DFT results

At the HSE06 hybrid DFT level, a Fe dopant on a Mo site in Ti-Ta-Mo-Rh compound TiTaMoRh (F-43m) (1 out of 8) shows an electronic DOS in a window of about ±0.4 eV centered on the Fermi energy of 0.339 states/eV per atom and a DOS spin polarization near E_F of 4.50 %.

At the DFT (PBEsol) level, the Mn-Fe-Pt-Ni compound MnFe7Pt3Ni3 (P4mm) shows a formation energy from the elements of -0.02 eV atom⁻¹.

At the HSE06 hybrid DFT level, a (100)-oriented surface of PtSiS (Pca21) (8.6 Å slab) (remark: doubtful) shows a calculated direct band gap of 0.667 eV.

According to HSE06 hybrid DFT, BaVS2O8 (R-3) has a unit cell dimension a of 4.937 Å and a unit-cell parameter c of 22.48 Å.

According to HSE06 hybrid DFT, a (11-20)-oriented surface of Cs2Y2S3Te (P3m1) (6.2 Å slab) has an ionization potential (IP) of 4.11 eV.

At the GAM level, a neutral Au-site vacancy in Sr-Au-Bi compound SrAuBi (F-43m) (relative to the pure elements, supercell of 24 atoms) shows a formation energy of 0.32 eV.

According to r2SCAN+rVV10, Ge2SnClF7 (Cm) has a mean shortest distance from F to any other atom of 1.961 Å and a mean shortest distance from Cl to any other atom of 2.372 Å.

According to r2SCAN meta-GGA, a Sb dopant on a Pb site (next to 3 Se and 3 Te) in Pb4SSe2Te (R3m) (1 out of 16) has a unit cell dimension a of 4.393 Å, a unit-cell parameter c of 43.05 Å, an average of the 6 shortest interatomic distances from the doping site of 3.086 Å and a change in average atomic volume of -0.016 %.

At the BEEF-vdW level, a (11-20)-oriented surface of barium tantalum oxide (BaTa2O6) (P-31m) (5.3 Å slab) shows a calculated E_gap of 4.27 eV. Experiment gives bulk BaTa2O6 (orthorhombic) a band gap of 4.1 eV.

According to HISS, the Ag-Cu compound AgCu9 (C2/m) has an electronic DOS in a window of about ±0.2 eV centered on the Fermi energy of 0.210 states/eV per atom.

At the HSE06+D3(BJ) level, chromium iodide (CrI3) (P-31m) shows a calculated maximum gap around the Fermi energy of 1.771 eV, a calculated gap between the highest occupied and lowest unoccupied levels of 1.771 eV and a maximum local spin moment of 3.268 μB. As measured, CrI3 (R-3) has an ordered moment of 3 μB (for Cr, 4 K, neutron powder diffraction). As measured, CrI3 (phase not stated) has a band gap of 1.2 eV (bulk, approximate).

At the r2SCAN meta-GGA level, a Cd dopant on a Ga site in Y-Zn-Ga-Al compound Y2Zn4GaAl3 (P-4m2) (1 out of 4) shows a unit cell dimension a of 4.134 Å, a unit-cell parameter c of 10.74 Å, an average of the 4 shortest interatomic distances from the doping site of 2.623 Å and a change in average atomic volume of 0.991 %.

According to DD-r2SCANH, Al7P3As4 (P1) has a calculated maximum gap around the Fermi energy of 2.296 eV and a calculated gap between the highest occupied and lowest unoccupied levels of 2.296 eV.

At the DFT (PBEsol) level, the (10-10) surface of Ni5Al (P-62m) (11.2 Å film) shows an E_vac − E_F of 4.71 eV.

According to PBEsol+D3, a (100)-oriented surface of cadmium mercury telluride (Cd3Hg2Te5) (Imm2) (9.2 Å slab) has an ionization potential (IP) of 5.20 eV.

At the DFT-LDA level, a (100)-oriented surface of strontium sulfide (SrS3) (Aea2) (13.5 Å slab) (remark: doubtful: it includes the strain energy of another functional's geometry) shows an E_surf of 0.39 J/m2.